{"compound": "Hf2N2Te", "space_group": "P-3m1", "method": "GGA-PBEsol", "lowest Γ-point phonon frequency excluding acoustic modes (imaginary reported as negative) [cm⁻¹]": 95.97}
{"compound": "rock-salt TiN", "space_group": "Fm-3m", "method": "GGA-PBEsol", "incompressibility [GPa]": 304, "experimental value": "bulk modulus = 288 GPa (rock salt (B1))"}
{"compound": "NiCoSi₄", "space_group": "C2/m, no. 12", "method": "GGA-PBE", "density [g/cm^3]": 4.902, "avg. NN distance rNN [Å]": 2.313, "unit-cell parameter a [Å]": 12.61, "b-axis length [Å]": 3.800, "c [Å]": 6.601, "angle between the a and c axes of the conventional cell [°]": 99.97}
{"compound": "Sb₂AsPO₁₀", "space_group": "C2, no. 5", "system": "+1.5% [001] uniaxial strain", "method": "PET-OMAD-S (machine-learned potential)", "E_strained − E_unstrained [meV/atom]": 1.931, "uniaxial stress σ (positive in tension) [GPa]": 3.121}
{"compound": "CaCdBr4", "space_group": "C2/m", "system": "on the lattice of CaCdCl4", "method": "PBEsol+D3", "arithmetic mean of the Voigt and Reuss shear moduli [GPa]": 16.75, "polycrystalline Young's modulus (Hill) [GPa]": 46.30}
{"compound": "ZnMnPI", "space_group": "P3m1, no. 156", "method": "GGA-PBEsol", "remark": "not the ground state", "electronic density of states near the Fermi level (within about 0.2 eV) [states/eV per atom]": 0.260, "mean magnitude of the group velocity on the Fermi surface [10⁵ m/s]": 2.777, "spin polarisation of the electronic states near the Fermi level [%]": -31.38, "maximum local spin moment [μ_B]": 4.086}
{"compound": "Hf₂PbBaO₆", "space_group": "P4/mmm, no. 123", "method": "GGA-PBEsol", "remark": "doubtful", "electron effective mass [m_e]": 0.84}
{"compound": "rhombohedral TiBaO₃", "method": "GW (G0W0@PBE)", "calculated Eg [eV]": 4.2, "experimental value": "TiBaO3 (P4mm): band gap = 3.25 eV"}
{"compound": "ordered In₀.₂₅Al₀.₇₅Sb", "space_group": "Pmm2, no. 25", "system": "under biaxial strain of -2.25% in the (100) plane", "method": "GGA-PBE", "longest In bond length in the first coordination shell [Å]": 2.816, "ε⊥ (normal to the (100) plane) [%]": 1.518}
{"compound": "BaNCTeCl", "space_group": "P2₁/m, no. 11", "system": "+2.4% (100) biaxial strain, out-of-plane dimension fixed", "method": "PW91", "electron effective mass [m_e]": 1.59}
{"compound": "clinoenstatite (MgSiO3)", "space_group": "P21/c", "system": "+1.6% biaxial strain in the (010) plane, other dimensions held", "method": "HSEsol", "calculated Eg [eV]": 6.5, "experimental value": "unstrained MgSiO3 (enstatite, Pbca): band gap = 8.8 eV (300 K, normal-incidence specular reflectance)"}
{"compound": "ordered WS₀.₇₅Se₁.₂₅", "space_group": "P3m1, no. 156", "system": "under biaxial strain of +1% in the (0001) plane", "method": "GFN1-xTB (tight binding)", "calculated direct gap Eg,dir [eV]": 1.400}
{"compound": "AlCo", "space_group": "P6₃/mmc, no. 194", "method": "GGA-PBEsol", "remark": "doubtful", "mean magnitude of the group velocity on the Fermi surface [10⁵ m/s]": 3.067}
{"compound": "HfSF₂", "space_group": "P4/mmm, no. 123", "method": "GGA-PBEsol", "arithmetic mean of the Voigt and Reuss shear moduli [GPa]": 47.23, "polycrystalline Young's modulus (Hill) [GPa]": 122.5, "elastic stiffness c11 [GPa]": 249.3, "elastic stiffness c12 [GPa]": 10.86, "elastic stiffness c13 [GPa]": 13.94}
{"compound": "spinel In₂ZnO₄", "space_group": "Fd3̄m, no. 227", "method": "GGA-PBE", "electron effective mass [m_e]": 0.17}
{"compound": "layered hexagonal AlN", "space_group": "P63/mmc", "system": "+1.5% biaxial strain in the (10-10) plane, other dimensions held", "method": "r²SCAN", "remark": "without LO-TO splitting", "top zone-centre optical mode [cm⁻¹]": 680, "experimental value": "AlN (F-43m): highest zone-centre phonon = 646 cm⁻¹ (film, infrared spectroscopic ellipsometry)"}